First-principles data

compound  symmetry  case  method  remark  result  experimental value
CrCu2Se4  I-42m  atomically thin sheet, 1 ML  HLE17  doubtful: the gap is so narrow that the bands may be crossed or inverted  calculated smallest valence-to-conduction band gap at the same k-point 0.602 eV  -
NiRb2H4  -  (100) thin film, around 9 Å in thickness, indices relative to the ordered structure's axes  HSE06 hybrid DFT  -  calculated smallest valence-to-conduction band gap at the same k-point 2.816 eV  -
CuIrS2  C2/m  (100) surface, 11.7 Å film  r2SCAN meta-GGA  -  calculated smallest valence-to-conduction band gap at the same k-point 0.969 eV  -
LaBiO2Se  P21/m  (010) surface, 4.1 Å film  HSE06 hybrid DFT  -  calculated smallest valence-to-conduction band gap at the same k-point 3.383 eV  -
OsRbCsO4(100)  I-4  slab thickness = 6.6 Å  DFT (PBEsol)  -  calculated smallest valence-to-conduction band gap at the same k-point 1.314 eV  -
Ag2GeS3(100)  Imm2  slab thickness = 7.6 Å  DFT (PBEsol)  -  calculated smallest valence-to-conduction band gap at the same k-point 0.705 eV  bulk Ag2GeS3 (Cmc21): smallest direct gap 2.13 eV (powder, UV-vis diffuse reflectance)
bismuth thiobromide  P2_1/m  atomically thin sheet, 1 ML  HISS  -  calculated smallest valence-to-conduction band gap at the same k-point 3.186 eV; orientationally averaged effective hole mass (harmonic average) 0.952 m_0  BiSBr (Pnma): smallest direct gap 2.25 eV (nanostructure, optical absorption)
zirconium(IV) selenide(100)  Pca2_1  slab thickness = 10.0 Å  HSE06@PBE  -  calculated smallest valence-to-conduction band gap at the same k-point 1.937 eV  bulk ZrSe2 (P-3m1): smallest direct gap 1.61 eV
Ga2AsBi(110)  I-42d  slab thickness = 19.1 Å  HSE06 hybrid DFT  -  calculated smallest valence-to-conduction band gap at the same k-point 0.662 eV  -
Sn3Nb2S6Se4  Cm  atomically thin sheet, number of layers: 2  r2SCAN+D3(BJ)  doubtful: the gap is so narrow that the bands may be crossed or inverted  calculated smallest valence-to-conduction band gap at the same k-point 0.339 eV  -
CaLaAgTe3  P21/m  -  optB86b-vdW  -  calculated smallest valence-to-conduction band gap at the same k-point 0.790 eV  -
Ge2Si5C(010)  Cm  slab thickness = 3.7 Å  HSEsol  -  calculated smallest valence-to-conduction band gap at the same k-point 0.879 eV  -
PbCs2Cl2At2(100)  I4/mmm  slab thickness = 11.3 Å  HSE06 hybrid DFT  -  calculated smallest valence-to-conduction band gap at the same k-point 3.262 eV  -
antifluorite magnesium methanide(110)  -  slab thickness = 7.7 Å  SCAN  -  calculated smallest valence-to-conduction band gap at the same k-point 0.459 eV  -
SnCdPbTe3(010)  Imm2  slab thickness = 6.3 Å  HSE06 hybrid DFT  -  calculated smallest valence-to-conduction band gap at the same k-point 0.789 eV  -
GaKH2(001)  Cmcm  slab thickness = 18.0 Å  HISS  doubtful: the gap is so narrow that the bands may be crossed or inverted  calculated smallest valence-to-conduction band gap at the same k-point 0.288 eV  -